{"compound": "D03 Fe₃Ga", "system": "under an applied pressure of 4 GPa", "method": "rMS-RPBEl", "volume [Å³ per atom]": 11.6, "measured": "Fe3Ga (Pm-3m) at ambient pressure: volume 12.45 Å³/atom (diffraction)"}
{"compound": "TaNbGe", "space_group": "Fmmm", "system": "ε_[001] = -1%, uniaxial", "method": "r2SCAN", "longest distance from Ta to its first shell of neighbours [Å]": 3.308, "mean transverse strain [%]": 0.299}
{"compound": "TiIr", "space_group": "Cmcm", "method": "PBEsol", "lowest optical phonon at the zone centre (negative if imaginary) [cm⁻¹]": 83.70}
{"compound": "LiRhTe₂", "space_group": "P3̄m1", "method": "PBEsol", "energy of formation [eV per atom]": -0.61}